PBEsol run on SrRuFeO6 (11-20) (space group P312, no. 149), 10.1 Å film (remark: doubtful: the cell isn't fully relaxed) finished: largest single-site spin moment (m_max) = 2.299 Bohr magnetons
B3LYP run on GaAl5P4As2 (space group Cm, no. 8), neutral point defect v_As (next to 2 Al and 2 Ga), 36-atom cell finished: largest single-site spin moment (m_max) = 0.084 Bohr magnetons
optB88-vdW+U run on CrOF3 (space group P41, no. 76) finished: largest single-site spin moment (m_max) = 1.213 Bohr magnetons
HISS run on FrRbMnF6 (1 1 0) (space group F-43m, no. 216), 9.4 Å film finished: largest single-site spin moment (m_max) = 2.680 Bohr magnetons
r2SCAN+rVV10 run on CaCu3SiGe3O12 (space group R-3, no. 148) finished: largest single-site spin moment (m_max) = 0.686 Bohr magnetons, ΔH_mix relative to CaCu3Ge4O12 (Im-3) and CaCu3Si4O12 (Im-3) = 5.782 meV/atom
LDA run on MnAlSi (space group Pnma), (010) surface, 7.6 Å film finished: largest single-site spin moment (m_max) = 3.350 Bohr magnetons
r2SCAN+rVV10 run on RbKMnF6 (space group F-43m, no. 216) finished: largest single-site spin moment (m_max) = 2.569 Bohr magnetons
r2SCAN run on BaMoF6, (11-20) thin film, about 11 Å thick (on the ordered crystal's own axes), with H for the outermost F finished: largest single-site spin moment (m_max) = 1.241 Bohr magnetons
optB88-vdW run on Na3CrH6 (space group R-3, no. 148) finished: largest single-site spin moment (m_max) = 2.900 Bohr magnetons
PBEsol run on EuFCl (1 0 0) (space group P4/nmm, no. 129), 10.1 Å film finished: largest single-site spin moment (m_max) = 6.802 Bohr magnetons
AM05 run on NiTa2O6 (space group P42/mnm, no. 136) finished: largest single-site spin moment (m_max) = 1.540 Bohr magnetons [measured: ordered moment 1.93 μB (tri-rutile, for Ni, 2 K, neutron powder diffraction)]
WC run on MoCr, (110) thin film, about 10 Å thick, with Fe for the outermost Cr (remark: doubtful) finished: largest single-site spin moment (m_max) = 0.905 Bohr magnetons
PBEsol run on PrAlH6 (space group R-3m, no. 166) finished: largest single-site spin moment (m_max) = 1.836 Bohr magnetons
HSE06 run on antiperovskite Co3CuN finished: largest single-site spin moment (m_max) = 1.861 Bohr magnetons
r2SCAN run on Cu3As2O8 (space group P-1) (remark: not the ground state) finished: largest single-site spin moment (m_max) = 0.723 Bohr magnetons
r2SCAN run on NaHf2VF11 (space group C2/m, no. 12) finished: largest single-site spin moment (m_max) = 2.426 Bohr magnetons
PBEsol run on Sr3MnN3 (space group P63/m), (0001) surface, 13.0 Å film finished: largest single-site spin moment (m_max) = 1.038 Bohr magnetons
HSE12s run on V2Sn3Se10 (space group C2/m, no. 12), 2D form, 1 layer finished: largest single-site spin moment (m_max) = 1.884 Bohr magnetons
LDA run on K4MnBr6 (space group R-3c) finished: largest single-site spin moment (m_max) = 4.782 Bohr magnetons
HISS run on In2MnTeO8 (space group Cmmm, no. 65) finished: largest single-site spin moment (m_max) = 2.818 Bohr magnetons
optPBE-vdW run on AgCuF6 (10-10) (space group R-3, no. 148), 4.5 Å film finished: largest single-site spin moment (m_max) = 0.000 Bohr magnetons
HSE06 run on BaVF6 (space group R-3), (11-20) surface, 7.4 Å film finished: largest single-site spin moment (m_max) = 0.961 Bohr magnetons
HISS run on SrTlSCl (space group R3m, no. 160), point defect N_S, 1 in 7 (remark: doubtful: differences from other cells or methods may come from unequal k-meshes, smearings or other settings) finished: largest single-site spin moment (m_max) = 0.822 Bohr magnetons
r2SCAN+rVV10 run on hexagonal perovskite CsVCl3 (11-20), 14.4 Å film (remark: not the ground state) finished: largest single-site spin moment (m_max) = 2.618 Bohr magnetons
r2SCAN run on Rb2KMnF6 (space group I4/m, no. 87) finished: largest single-site spin moment (m_max) = 3.433 Bohr magnetons
AM05 run on Mo4GaSe8 (space group I-4m2, no. 119) (remark: doubtful: the smearing may have much effect on the result) finished: largest single-site spin moment (m_max) = 0.174 Bohr magnetons
r2SCAN+rVV10 run on Fe2P2O7 (space group P21/c, no. 14) finished: largest single-site spin moment (m_max) = 3.518 Bohr magnetons
PBEsol+U run on KMnF4 (0 1 0) (space group P21/c, no. 14), 7.7 Å film finished: largest single-site spin moment (m_max) = 3.747 Bohr magnetons
EV93 run on Gd3CoAlS7 (space group P63, no. 173) finished: largest single-site spin moment (m_max) = 6.759 Bohr magnetons
sX-LDA run on AgCo4MnTe8 (space group F-43m, no. 216) finished: largest single-site spin moment (m_max) = 4.577 Bohr magnetons
PBEsol run on U2Fe2Sn (space group P4/mbm), (100) surface, 3.6 Å film (remark: doubtful: differences from other cells or methods may come from unequal k-meshes, smearings or other settings) finished: largest single-site spin moment (m_max) = 1.492 Bohr magnetons
PBEsol run on ErScP2O8 (space group I-4m2, no. 119) finished: largest single-site spin moment (m_max) = 2.874 Bohr magnetons